Within PET-OMat-S (machine-learned potential), nickel(II) sulfide (NiS) (space group P4_2/mmc, No. 131) is found to have an average volume per atom of 15.8 A^3/atom. In the lab, NiS (R3m) shows a volume of 13.96 Å³/atom (diffraction).